Simulation summary

GGA-PBEsol run on fluorite CdF2 (remark: doubtful) finished: Grüneisen γ(300 K) = 2.029; vs expt.: Grüneisen parameter = 2.45
PET-OMAD-S (machine-learned potential) run on zinc-blende BeSe (F-43m, cubic), at 8 GPa (remark: without LO-TO splitting) finished: highest optical phonon frequency at Γ = 575 cm⁻¹; vs expt.: BeSe (F-43m): highest zone-centre phonon = 501 cm⁻¹ (film, Raman scattering)